| Crystal | Space group | Case | experimental value | Method | Remark | Result |
|---|---|---|---|---|---|---|
| YSc2In2N5 | R-3m | Al substituting for In, 1 in 6 | - | DFT-PBE | - | cell parameter a 3.306 Å; cell parameter along the c axis 39.51 Å; mean distance between the dopant and its 6 nearest neighbours 2.196 Å; volume change per atom -2.303 % |
| zinc blende aluminum nitride | - | - | AlN (P63mc): volume 10.43 Å³/atom (diffraction) | DFT (LDA) | - | mean atomic volume 10 Å3/atom |
| Co3NiSi4 | R3 | Mn-on-Ni substitution (Mn_Ni), on 1 of 4 sublattice sites | - | WC | - | near-Fermi-level density of states (DOS, window half-width ≈ 0.4 eV) 0.360 states/eV per atom |
| KBiTe2 | R-3m | As-on-Te substitution (As_Te), 1-in-14 doping, with -0.8% equibiaxial strain parallel to (0001) | - | DFT (LDA) | - | calculated largest eigenvalue gap in the neighborhood of the Fermi level 0.903 eV; calculated E_LUMO − E_HOMO 0.000 eV |
| Al7SnSe6S2 | P3m1 | pair in the close arrangement | - | rVV10 | doubtful: the reference from which the result counts may be unsound | E_int of the pair (< 0 for attraction) -0.293 eV |
| (010) orthorhombic palladium monosilicide surface | - | 5.2 Å thick film | - | PET-OMat-S (machine-learned potential) | - | surface energy γ 1.2 J m-2 |
| β-gallium telluride | - | ultrathin sheet, 3-layer slab | GaTe (C2/m): ionisation energy 4.95 eV | PBE+D3(BJ) | - | ionisation energy 4.7 eV |
| (110) zinc tin antimonide surface | I-42d | 8.9 Å thick film | - | optB88-vdW | - | ionisation energy 4.6 eV |
| Mg5Zn2O7 | P-1 | neutral H interstitial, 28-atom cell, from the pure elements | - | MACE-MPA-0 (machine-learned potential) | - | energy of formation 2.1 eV |
| InGa3Te2S2 | P3m1 | neutral Ga monovacancy (V_Ga) (site 2 of 3), pure-element reservoirs, 32-atom supercell | - | DFT (LDA) | doubtful: it includes the strain energy of another functional's geometry | energy of formation 2.3 eV |
| W2SSe2Te | Cm | ultrathin sheet, 2-layer slab | - | rev-vdW-DF2 | doubtful | electron affinity (EA) 3.6 eV |
| barium pernitride | C2/c | - | volume 18.37 Å³/atom (295 K, diffraction) | DFT-r2SCAN | - | mean atomic volume 18 Å3/atom |
| WMo3Se2Te6 | Imm2 | As substituting for Se, 1 in 4 | - | rVV10 | - | cell parameter a 3.556 Å; lattice parameter b 27.68 Å; cell parameter along the c axis 6.141 Å; mean distance between the dopant and its 3 nearest neighbours 2.578 Å; volume change per atom -0.790 % |
| ordered Sn0.25Si0.75C | P3m1 | - | - | DFT-PBE | - | cell parameter a 3.222 Å; cell parameter along the c axis 10.61 Å; theoretical density 4.369 g/cm3; mean nearest-neighbour (NN) spacing 1.919 Å; minimum nearest-neighbour distance 1.856 Å |
| zinc blende ZnS | F-43m | Cu-on-Zn substitution (Cu_Zn), x_Cu = 12.5% | undoped ZnS (sphalerite, F-43m): band gap 3.6 eV (at Γ) | r²SCAN+rVV10 | doubtful: a missing or small moment may come from starting with too little spin, or none | calculated largest eigenvalue gap in the neighborhood of the Fermi level 2.379 eV |
| 1T-TaS2 | P-3m1 | sheet, 4 layers | TaS2 (P-3m1): work function 5.2 eV | DFT (LDA) | - | WF 5.4 eV |
| (0001) Mo3InSe3 surface | P6_3/m | 6.7 Å thick film | - | DFT (LDA) | - | WF 4.5 eV |
| HfGeSi4N8 | Pm | - | - | DFT-PBEsol | - | harmonic mean of the directional hole effective masses 1.273 m_0 |
| cesium iodate | R3m | P-on-O substitution (P_O), on 1 of 27 sublattice sites | undoped CsIO3 (R3m): band gap 4.2 eV (powder) | DFT (LDA) | - | calculated largest eigenvalue gap in the neighborhood of the Fermi level 1.461 eV; calculated E_LUMO − E_HOMO 0.149 eV |
| (11-20) ordered Sn0.5Ge0.5 surface | P6_3/mmc | 9.7 Å thick film | - | DFT (LDA) | - | near-Fermi-level density of states (DOS, window half-width ≈ 0.2 eV) 0.546 states/eV per atom |
| CoFe | Imma | (001) surface, 4.0 Å film | - | DFT-PBEsol | - | near-Fermi-level density of states (DOS, window half-width ≈ 0.2 eV) 0.787 states/eV per atom; degree of spin polarisation around EF -52.14 %; maximum site-projected spin moment 2.766 μ_B |
| zinc blende scandium nitride | - | Ge-on-N substitution (Ge_N), on 1 of 16 sublattice sites | - | DFT-PBE | - | cell parameter a 4.960 Å; mean distance between the dopant and its 4 nearest neighbours 2.572 Å; volume change per atom 4.077 % |
| In3Al2P3As2 | R3m | - | - | MACE-MPA-0 (machine-learned potential) | - | bulk modulus B 70 GPa |
| ScZn12 | C2/m | - | - | DFT-PBEsol | - | cell parameter a 10.02 Å; lattice parameter b 8.635 Å; cell parameter along the c axis 5.075 Å |
| CaI2 | Pnnm | (001) surface, 4.5 Å film | - | DFT-r2SCAN | - | ionisation energy 7.1 eV |
| W | Im-3m | (110) surface, 11.2 Å film | W (Im-3m): mean surface energy 2.8 J/m² (solid-vapor surface) | LDA+SOC | doubtful: it includes the strain energy of another functional's geometry | surface energy γ 3.7 J m-2 |
| NiCuZn2 | P4/mmm | - | - | DFT-PBE | - | cell parameter a 2.708 Å; cell parameter along the c axis 6.826 Å; theoretical density 8.390 g/cm3; mean nearest-neighbour (NN) spacing 2.544 Å; minimum nearest-neighbour distance 2.522 Å |
| PtNi3Al4 | P4/mmm | neutral Al-on-Pt antisite (Al_Pt), supercell size: 32 atoms | - | DFT-PBEsol | - | near-Fermi-level density of states (DOS, window half-width ≈ 0.4 eV) 0.378 states/eV per atom |
| anti-CdCl2-type Cs2O | R-3m | (11-20) surface, 10.3 Å film | - | DFT-r2SCAN | - | mean nearest-neighbour (NN) spacing 2.695 Å; slab thickness between the outermost nuclei 8.650 Å; minimum nearest-neighbour distance 2.584 Å |
| (0001) β-germanium nitride surface | - | 4.7 Å thick film | - | DFT-PBE | - | mean nearest-neighbour (NN) spacing 1.816 Å; slab thickness between the outermost nuclei 3.849 Å; minimum nearest-neighbour distance 1.762 Å |
| molybdenum diphosphide | C2/m | - | - | DFT-PBE | - | near-Fermi-level density of states (DOS, window half-width ≈ 0.2 eV) 0.219 states/eV per atom |
| NbSiC2 | P3m1 | Sb-on-Si substitution (Sb_Si) (site 1 of 3), on 1 of 9 sublattice sites | - | DFT-r2SCAN | - | cell parameter a 3.235 Å; cell parameter along the c axis 16.62 Å; mean distance between the dopant and its 4 nearest neighbours 2.160 Å; volume change per atom 2.229 % |